DFT results

Compound & Symmetry & Case & observed & Theory & Remark & Cell volume per atom [Å^3/atom] \\
\hline
ordered AlP0.5As0.5 & P-4m2 & at 2 GPa & - & GFN1-xTB (tight binding) & - & 20.9 \\
LiYCl4 & C2/m & -1% uniaxial strain along [010] & - & r²SCAN+D3(BJ) & - & 24.8 \\
Ag2AsPN4 & I-4 & - & - & PET-OMAD-S (machine-learned potential) & - & 11.8 \\
Cs2NiF5 & P4/mmm & - & - & MACE-MPA-0+D3(BJ) (machine-learned potential) & doubtful: it relaxed to a cell whose proportions differ from the given one's by over 8% & 21.4 \\
CsMgZn3As3 & Pmm2 & - & - & SG4 & - & 23.2 \\
Ta2O5 & Cmmm & +1.2% biaxial strain in the (100) plane & unstrained Ta2O5 (Pmmm): volume = 12.73 Å³/atom (diffraction) & PBEsol & - & 14.0 \\
γ-phosphorus(V) nitride & Imm2 & -3% uniaxial strain along [100] & unstrained P3N5 (Imm2): volume = 9.25 Å³/atom (diffraction) & SCAN+rVV10 & - & 9.0 \\
gamma-gallium monoselenide & - & +2% uniaxial strain along [1-100] & unstrained GaSe (P63/mmc): volume = 24.13 Å³/atom (diffraction) & LDA & - & 23.6 \\
AgSb3S6 & C2/m & - & - & LDA & - & 21.4 \\
barium disulfide & I4/mcm & +1% biaxial strain in the (001) plane & unstrained BaS2 (C2/c): volume = 29.04 Å³/atom (diffraction) & vdW-DF2 & - & 30.0 \\
CoPt8 & I4/mmm & - & - & r²SCAN+rVV10 & - & 14.8 \\
B6N5As & Pmm2 & - & - & SevenNet-0 (machine-learned potential) & - & 7.0 \\
Ca2IrNiO6 & I4/m & - & - & PBEsol & - & 10.8 \\
Ag3ScIn2Se6 & C2/m & - & - & r²SCAN & - & 27.4 \\
Sb4Se4TeS & P2/m & -0.5% biaxial strain in the (001) plane & - & LDA & - & 25.8 \\
La5Ag & P4/mmm & +3% biaxial strain in the (110) plane & - & MS-B86bl & - & 34.3 \\
Ti2Sn & P63/mmc & at 12 GPa & Ti2Sn (P63/mmc) at ambient pressure: volume = 17.81 Å³/atom (diffraction) & r²SCAN+SOC & - & 16.7 \\
HfTi2 & P-6m2 & - & - & MACE-MPA-0 (machine-learned potential) & - & 18.5 \\
Cd4Se3Te & R-3m & - & - & r²SCAN+rVV10 & - & 23.8 \\
Ta2AuAl & I4/mmm & - & - & SCAN & - & 16.3 \\
KSnP & R3m & - & - & PBEsol+D3 & - & 28.1 \\
BaSb2B2O7 & R32 & - & - & PBEsol & - & 13.7 \\
MgTiRuIr & F-43m & +1% biaxial strain in the (111) plane & - & PET-MAD-S 1.6 (machine-learned potential) & - & 14.7 \\
TiPd2In & P4/mmm & - & - & r²SCAN+D3(BJ)-ATM & - & 16.5 \\